DFT results

* rock-salt NaCl, 2 GPa: GW (G0W0 from PBE) calculated band gap 8.4 eV [experimental value: NaCl (Fm-3m) at ambient pressure: band gap = 8.5 eV]
* wurtzite gallium(III) nitride, biaxial ε∥ = -2%, (0001) plane: GW (G0W0 from PBEsol) calculated band gap 3.3 eV [experimental value: unstrained GaN (wurtzite, P63mc): band gap = 3.4 eV (optical)]